monoclinic Hg4STe3 (Cm)
functional: PBEsol
heat of formation: -0.13 eV atom⁻¹

monoclinic HfSnO4 (C2/c)
functional: rev-vdW-DF2
heat of formation: -2.78 eV atom⁻¹

rhombohedral ZnHgGe2O6 (R3)
functional: SevenNet-l3i5+D3(BJ) (machine-learned potential)
heat of formation: -1.27 eV atom⁻¹

tetragonal LiRb2N (P-4m2)
functional: rev-vdW-DF2
heat of formation: 0.48 eV atom⁻¹

trigonal K3H2Br (P-3m1)
functional: SevenNet-0 (machine-learned potential)
heat of formation: -0.72 eV atom⁻¹

orthorhombic HfMoPt4 (Pmmm)
functional: r2SCAN
heat of formation: -0.71 eV atom⁻¹

tetragonal Ba2ZrHfO6 (P4/mmm)
functional: PBEsol
heat of formation: -3.47 eV atom⁻¹

rhombohedral MgCdPd3Si (R3m)
functional: LDA
remark: doubtful: it includes the strain energy of another functional's geometry
heat of formation: -0.61 eV atom⁻¹

tetragonal PNO (P-4)
functional: r2SCAN
heat of formation: -1.25 eV atom⁻¹
experiment: PNO (alloy, I-42d): formation enthalpy = -371.7 kJ/mol, or -1.284 eV/atom (298 K, high-temperature solution calorimetry in sodium molybdate melt)

orthorhombic AlNbO4 (Pnc2)
functional: r2SCAN+D3(BJ)-ATM
heat of formation: -3.07 eV atom⁻¹

monoclinic Ga3AlSeTe5 (Cm)
functional: BEEF-vdW
remark: doubtful: it includes the strain energy of another functional's geometry
heat of formation: -0.38 eV atom⁻¹

MoZn5 (Cmmm)
functional: MACE-MPA-0 (machine-learned potential)
heat of formation: 0.04 eV atom⁻¹